Computed values

According to r²SCAN, Ca2MgIr2 [Immm] (remark: the magnetic order is undecided) has a net magnetization of 0.1 μB per atom.
At the r2SCAN, from the elastic constants level, Ca15CoS16 [I4/mmm] shows a compressional wave speed in the polycrystal of 6.67 km/s, a shear-wave speed in the polycrystal of 3.99 km/s and a ΘD (elastic) of 463 K.
According to r2SCAN+rVV10, Os2B3 [P63/mmc] has a volume of 10 Å³ per atom.
According to r²SCAN, Mg26ZnO27 [Fm-3m] has a net magnetization of 0.0 μB per atom.
At the r2SCAN+rVV10 level, the (101) surface of D022 TiAl3 [I4/mmm] shows a surface formation energy of 2.0 J m-2.
At the r2SCAN+rVV10 level, Sr2AgO2Br [R-3m] shows a K0 of 56 GPa.
According to r2SCAN+rVV10, ZrAu2Zn [Fm-3m] has a volume of 18 Å³ per atom.
At the r²SCAN level, a Mg26FeO27(001) slab [Fm-3m] shows a surface formation energy of 1.1 J m-2.
At the r²SCAN level, a B2 ScAu(110) slab shows a work function φ of 3.7 eV.
At the r²SCAN level, CsCl-type ZrOs shows a volume of 18 Å³ per atom. Experiment gives it a volume of 17.37 Å³/atom (diffraction).
According to r2SCAN+rVV10, the (110) surface of La2SnTe [P4/mmm] has a work function φ of 3.5 eV.
At the HSE level, gallium nitride shows a computed E_gap of 3.2 eV. Measurements on it find a band gap of 3.4 eV (2H).
At the r2SCAN+rVV10 level, La2SbSe [P4/mmm] shows a volume of 32 Å³ per atom.
At the r²SCAN level, a Mg26CoO27(001) slab [Fm-3m] shows a surface formation energy of 1.1 J m-2.
At the r²SCAN level, AgMg26O27 [I4/mmm] shows a crystal density of 3.84 g/cm3, a formation energy ΔEcp relative to the most competing phases of 26 meV per atom and an E_coh per atom of 5.15 eV per atom.
According to r²SCAN, YCu31 [Pm-3m] (no spin) has a volume of 12 Å³ per atom.
At the r2SCAN+rVV10 level, an Au2ZrAl(331) slab [Fm-3m] shows a surface formation energy of 1.6 J m-2.
At the HSE level, silicon shows a computed E_gap of 1.1 eV. In the lab, it shows a band gap of 1.1 eV (diamond cubic).
According to r²SCAN, the (0001) surface of Ba2AgO2Cl [R-3m] has a surface formation energy of 0.5 J m-2.
According to r²SCAN, Sc2Au [Pnma] has a volume of 21 Å³ per atom.
According to HSE, Na7Lu8MgS16 [R-3m] has a computed E_gap of 0.0 eV.
At the r2SCAN+rVV10, harmonic level, Zn3Al [I4/mmm] shows a lowest zone-centre optical mode frequency calculated with r2SCAN (negative if imaginary) of 122 1/cm, an ω_max(Γ) (r2SCAN, no LO-TO splitting) of 253 1/cm, a r2SCAN minimum phonon frequency ω_min over cell-doubling modes (< 0 if imaginary) of 71 1/cm, a r2SCAN imaginary soft-mode frequency (most negative value, 0 if none) of 0 1/cm, an ω_max (r2SCAN) of 269 1/cm and a r²SCAN mean phonon frequency of 144 1/cm.
At the r2SCAN+rVV10 level, an indium phosphide(100) slab shows a surface formation energy of 1.1 J m-2. Measurements on InP (F-43m) find a surface energy of 0.86 J/m² (single crystal, (110) face, indentation bend fracture).
According to r²SCAN, BaCa15S16 [Im-3m] has a G of 41 GPa and an elastic modulus (E) of 100 GPa.